Calculated properties

When Pt2KP2 (I4/mmm, no. 139) is calculated with r²SCAN+SOC, the atomic volume is 22 Å^3/atom.

When BiKCsF6 (P3m1, no. 156) is calculated with DFT (PBEsol), the atomic volume is 19 Å^3/atom.

When VAlSr2O6 (Fm-3m, no. 225) is calculated with N12, the atomic volume is 11 Å^3/atom.

When Ru3Nb2Ti (P4/mmm, no. 123) is calculated with BEEF-vdW, the atomic volume is 16 Å^3/atom.

We ran PET-MAD-S 1.6 (machine-learned potential) on Au2CaBaSb2 (P-3m1, no. 164) and found that its atomic volume is 28 Å^3/atom.

We ran AM05 on ZrKAsO5 (C2/c, no. 15) and found that its atomic volume is 15 Å^3/atom.

When Ni2PdSn (P4/mmm) is calculated with PET-OMAD-S (machine-learned potential), the atomic volume is 14 Å^3/atom.

When NiTi2H2 (I4/mmm, no. 139) is calculated with rev-vdW-DF2, the atomic volume is 10 Å^3/atom.

We ran OFR2 on In2Sc (P6/mmm, no. 191) and found that its atomic volume is 22 Å^3/atom.

When strontium disilicide (P4332, no. 212) is calculated with PET-OMAD-S (machine-learned potential), the atomic volume is 23 Å^3/atom. Experiment gives it a volume of 23.26 Å³/atom (diffraction).

When VAgCuBaS4 (C2, no. 5) is calculated with DFT (PBEsol), the atomic volume is 21 Å^3/atom.

We ran r²SCAN+D3(BJ) on W2NbS4 (C2/m, no. 12) and found that its atomic volume is 16 Å^3/atom.

We ran DFT (PBEsol) on YLa2Mg (P4/mmm, no. 123) and found that its atomic volume is 31 Å^3/atom.

When CaSrCl4 (P4/mmm, no. 123) ((1,1) superlattice) is calculated with DFT (PBEsol), the atomic volume is 26 Å^3/atom.

When InZn2PN4 (Pmn21, no. 31) is calculated with DFT (r2SCAN), the atomic volume is 12 Å^3/atom.

We ran DFT (r2SCAN) on tantalum arsenide (I41md, no. 109) and found that its atomic volume is 17 Å^3/atom.